DFT results

K<sub>4</sub>Ti<sub>2</sub>(PO<sub>4</sub>)F<sub>9</sub> (P2<sub>1</sub>/c, no. 14); r2SCAN meta-GGA; mean atomic volume 15.4 Å³ per atom; vs experiment: volume 15.61 Å³/atom (298 K, diffraction)
Lu2ThZrSb2 (P2221); r2SCAN+rVV10; mean atomic volume 26.4 Å³ per atom